Computed values

* NbAu (P4/mmm, #123), -1% biaxial strain in the (001) plane: r²SCAN cell length a 2.851 Å, c 4.248 Å, D_calc 13.94 g/cc, average nearest-neighbor distance 2.851 Å, distance from niobium to the closest atom in its first coordination shell 2.851 Å, maximum distance from Nb to its first-shell neighbors 2.929 Å
* HfNb₂Mo (Immm, #71): MACE-MPA-0 (machine-learned potential) polycrystalline shear modulus in the Voigt-Reuss-Hill approximation 51.73 GPa, Young's modulus (Voigt–Reuss–Hill average) 141.4 GPa, Poisson's ratio (Voigt–Reuss–Hill average) 0.366, longitudinal acoustic velocity (polycrystalline average) 4.852 km/s, S-wave velocity of the polycrystalline material 2.229 km/s, θD^el 283.5 K
* As₂O₂Se (I4/mmm, #139): r²SCAN volume per atom 14.2 Å³ per atom
* Sr₂NiO₃Cl (P4/nmm, #129): PET-OMat-S (machine-learned potential) volume per atom 16.0 Å³ per atom
* C2ZnN2S2 (C2/m), at 0.5 GPa: rVV10 volume per atom 16.5 Å³ per atom
* RbBaHgBi (F4̄3m, #216): HSE06 calculated Eg 1.07 eV
* HfMnRhFe (F-43m): r²SCAN (remark: doubtful: the cell is unstable against strain in DFT) elastic tensor component C11 87.47 GPa, elastic tensor component C12 137.2 GPa, elastic tensor component C44 6.44 GPa
* tungsten trisulphide (Pm3̄m, #221), +1% uniaxial strain along [111]: TM (remark: doubtful: the k-mesh, or the interpolation on it, may be too coarse) volume per atom 25.4 Å³ per atom
* NiVGe (I4/mmm): LDA volume per atom 12.7 Å³ per atom
* CoAl₂ (Fm3̄m, #225): LDA wavenumber of the lowest-lying optical phonon at the Brillouin zone centre (negative if imaginary) 287.1 cm^-1
* Hf₂SiGeO₈ (Cmmm, #65): r2SCAN+rVV10 (remark: doubtful: it includes the strain energy of another functional's geometry) enthalpy of formation -3.08 eV/atom
* MoZn₁₂ (Im3̄, #204): PET-OMat-S (machine-learned potential) polycrystalline shear modulus in the Voigt-Reuss-Hill approximation 9.72 GPa, Young's modulus (Voigt–Reuss–Hill average) 28.01 GPa, elastic tensor component C11 102.8 GPa, elastic tensor component C12 66.80 GPa, elastic tensor component C44 6.26 GPa, Poisson's ratio (Voigt–Reuss–Hill average) 0.441
* TiNb₂Ru₄Al (R3m, #160), R3m order with 50% unlike pairs: r2SCAN+SOC (remark: doubtful: it includes the strain energy of another functional's geometry) energy relative to the R3̄m ordering with 100% unlike pairs 12.96 meV atom⁻¹
* MoRu₃Ni₂ (Amm2, #38), -1% uniaxial strain along [100]: r2SCAN+rVV10 volume per atom 12.8 Å³ per atom
* BaAg₂SnSe₄ (P4̄2c, #112): HSE12s (remark: doubtful: the cell's symmetry or starting geometry may have kept it from a lower structure) calculated Eg 0.00 eV; vs measured: BaAg2SnSe4 (I222): band gap 1.42 eV (298 K, diffuse reflectance)
* Ta4Si3P (R-3m): optPBE-vdW volume per atom 17.1 Å³ per atom
* CsHBr2 (I4/mcm), +0.75% shear strain between [110] and [001]: r²SCAN conduction-band effective mass 0.38 m_e
* TiNbMoAl₂ (P1̄, #2), +1% uniaxial strain along [001]: r²SCAN density of states N(E) averaged over approximately EF ± 0.2 eV 0.720 states/eV per atom, E_strained − E_unstrained 0.756 meV atom⁻¹, tension-positive uniaxial stress 1.431 GPa
* CdHg₅S₅Se (P3m1, #156): r²SCAN calculated Eg 0.00 eV
* La₃FeO₆ (Cmc2₁, #36): GGA-PBEsol enthalpy of formation -3.01 eV/atom
* RbFeF₆ (R3̄m, #166): HSE06 conduction-band effective mass 3.31 m_e
* In₅AlGa₂PAs₇ (Pm, #6), -1.5% biaxial strain in the (100) plane: evGW@r2SCAN calculated smallest valence-to-conduction band gap at the same k-point 0.895 eV
* Ag₂HfSeO₆ (Fm3̄m, #225), on the lattice of Ag2HfTeO6: GW (G0W0@HSE06) calculated smallest valence-to-conduction band gap at the same k-point 2.909 eV
* In₄SnSe₈ (R3m, #160): PET-OMAD-S (machine-learned potential) compression modulus 43 GPa